Gd2LuMg2Si3O11N in I-4 by r²SCAN (remark: the magnetic order is undecided) => net spin moment 0.00 μB/atom
monoclinic Zn3Al2S6 in C2, no. 5 by r²SCAN => bulk modulus K 60 GPa
tetragonal CuBe2GaTe4 in I-4, no. 82, (110) surface plane by r2SCAN+rVV10 (remark: may be polar) => surface energy γ 0.60 J/m²
BaAg2SiS4 in I222 by r2SCAN+rVV10 => density ρ 4.67 g/cc, formation energy ΔEcp relative to the most competing phases -25 meV/atom, cohesive energy of the solid 4.28 eV atom⁻¹
monoclinic Ga2Se5 in C2/m, no. 12, (001) surface plane by r2SCAN+rVV10 => surface energy γ 0.19 J/m²
orthorhombic PdSnIrSbS2 in Pca2_1, no. 29 by r2SCAN+rVV10 => formation energy -0.56 eV atom⁻¹
tetragonal AlTiAsO6 in P4_2nm, no. 102 by HSE06 => calculated energy band gap 3.32 eV
monoclinic SbS in P2_1/c, no. 14 by r2SCAN+rVV10 => formation energy -0.22 eV atom⁻¹
Li4MgSiTe4I2 in C222 by r2SCAN+rVV10 => density ρ 3.82 g/cc, formation energy ΔEcp relative to the most competing phases 30 meV/atom, cohesive energy of the solid 3.09 eV atom⁻¹
trigonal Cd(OH)Cl (cadmium hydroxychloride) in P-3m1, no. 164 by HSE06+D3 => V/N 15.3 Å^3/atom [observed: Cd(OH)Cl (P63mc): volume = 14.87 Å³/atom (diffraction)]
Ba2MnTiO6 in R3m by HSE06 => calculated Eg (direct) 3.64 eV
tetragonal Tl2ZnSiS4 in I-4, no. 82 by r2SCAN+rVV10 => bulk modulus K 42 GPa